According to MACE-MPA-0+D3(BJ) (machine-learned potential), cinnabar-type mercury selenide (+1.5% equibiaxial strain in (11-20)) has a strain energy Es of 2.184 meV atom⁻¹ and an average in-plane stress (tensile positive) of 0.867 GPa.
At the PBEsol+U level, Mg3Se2Te in Imm2, no. 44 shows a harmonic mean of the directional hole effective masses of 0.723 mₑ.
At the optB88-vdW level, Al3PdZr2 in R-3m, no. 166 (under uniaxial strain of +3% in the [1-100] direction, other dimensions fixed) shows a near-Fermi-level density of states (DOS, window half-width ≈ 0.2 eV) of 1.047 states/eV per atom, a strain energy Es of 10.01 meV atom⁻¹ and a uniaxial stress σ (positive in tension) of 5.822 GPa.
According to GGA-PBEsol, Ba2SeH2 in I4/mmm (+1% biaxial strain in the (100) plane) has a strain energy Es of 1.206 meV atom⁻¹ and an average in-plane stress (tensile positive) of 0.825 GPa.
According to r2SCAN+D3(BJ), Bi2Sb2S3Se3 in R3m, no. 160 has a conduction-band effective mass of 0.22 mₑ.
At the GGA-PBEsol level, La4N2O3 in C2/m shows a speed of sound (shear waves, polycrystal) of 2.450 km s⁻¹ and a ΘD (elastic) of 307.3 K.
At the GGA-PBEsol level, Sn2MgS2Se in I4/mmm, no. 139 shows a harmonic mean of the directional hole effective masses of 0.150 mₑ and a median optical transition energy of 2.322 eV.
At the MACE-MPA-0 (machine-learned potential) level, Ru4V3Sc in P4/mmm, no. 123 shows a minimum optical phonon frequency ω_min at the Γ point (imaginary modes negative) of 96.56 1/cm.
At the r²SCAN level, ZnCuNiMg in F-43m, no. 216 shows an E_f of -0.12 eV atom⁻¹.
According to r2SCAN+D3(BJ), WMo2S5Te in P3m1 (+1% biaxial strain in the (0001) plane) has an out-of-plane strain ε⊥ for the (0001) orientation of -0.702 %.
At the GGA-PBEsol level, Ge4S2SeTe in Cm, no. 8 shows a volume per atom of 21.9 Å³/atom.
At the rVV10 level, Y2Cl2I3Br in P1, no. 1 (in the unit cell of Sc2Cl2I3Br) (remark: without LO-TO splitting) shows a highest optical phonon frequency at Γ of 259 1/cm.
At the PET-OMat-S (machine-learned potential) level, Cd2Mg2KP3 in R-3m, no. 166 shows a minimum optical phonon frequency ω_min at the Γ point (imaginary modes negative) of 49.36 1/cm.
At the HSE level, Zn6SeTe5 in R3 shows a calculated Eg (direct) of 2.042 eV and a harmonic mean of the directional hole effective masses of 0.298 mₑ.
At the SevenNet-0 (machine-learned potential) level, YScB4 in Immm shows a bulk modulus of 173 GPa.
At the GGA-PBEsol level, Ca2PN3 in Cmc21, no. 36 shows a bulk modulus of 125 GPa.
According to HSEsol, NbLa2KO6 in C2/m, no. 12 (+1% equibiaxial strain in (001)) has a calculated band gap Eg of 5.23 eV.
According to r²SCAN, Ga5N4 in R-3m, no. 166 has a near-Fermi-level density of states (DOS, window half-width ≈ 0.2 eV) of 0.047 states/eV per atom.
At the DFT-LDA level, Al2PSb in R-3m, no. 166 shows a near-Fermi-level density of states (DOS, window half-width ≈ 0.2 eV) of 0.366 states/eV per atom.
At the GW (G0W0@r2SCAN) level, TaAu3Te4 in P-43m, no. 215 shows a calculated Eg (direct) of 1.928 eV.
According to GFN1-xTB (tight binding), Pt8W in I4/mmm, no. 139 has a volume per atom of 17.2 Å³/atom.
At the rVV10 level, WNbSSe3 in P3m1, no. 156 shows a near-Fermi-level density of states (DOS, window half-width ≈ 0.2 eV) of 0.565 states/eV per atom.
According to r2SCAN+SOC, ZnTi2Mg in P4mm, no. 99 has an E_f of -0.08 eV atom⁻¹.
At the vdW-DF level, Al2GaInN4 in P-42m, no. 111 shows a calculated Eg (direct) of 1.838 eV.
According to DFT-LDA, GeP (germanium phosphide) in P-3m1, no. 164 (remark: doubtful: it relaxed to a cell whose proportions differ from the given one's by over 8%) has a volume per atom of 19.0 Å³/atom. In the lab, GeP (C2/m) shows a volume of 20.75 Å³/atom (90 K, diffraction).
At the DFT-LDA level, Sn8PtHg3 in Pm-3m, no. 221 shows a volume per atom of 25.9 Å³/atom.
At the r²SCAN level, BiLi2RbBr3Cl3 in P1, no. 1 (-0.5% equibiaxial strain in (100)) shows an ε(0) of 9.6.
At the HSE level, Zn5MgTe6 in P3m1, no. 156 shows a calculated Eg (direct) of 2.245 eV.
At the HSE level, PtMo3 in P2/m, no. 10 (remark: without LO-TO splitting) shows a highest optical phonon frequency at Γ of 238 1/cm.
At the r²SCAN level, IrV2C in R3m, no. 160 shows a near-Fermi-level density of states (DOS, window half-width ≈ 0.2 eV) of 0.506 states/eV per atom, an average vF of 3.180 10⁵ m/s, a directionally averaged bare plasma frequency of 4.002 eV, an in-plane Drude plasma frequency of 4.540 eV, an intraband plasma frequency ωp (E ∥ c) of 2.610 eV and a direction-averaged ρλ of 15.66 10⁻¹⁶ Ω m².
At the GGA-PBEsol level, Ga2In5Sb3As4 in R3m, no. 160 shows a volume per atom of 29.3 Å³/atom.
At the HSE level, AuNi2 in I4/mmm, no. 139 (remark: doubtful: it relaxed to a cell whose proportions differ from the given one's by over 8%) shows a calculated band gap Eg of 0.00 eV.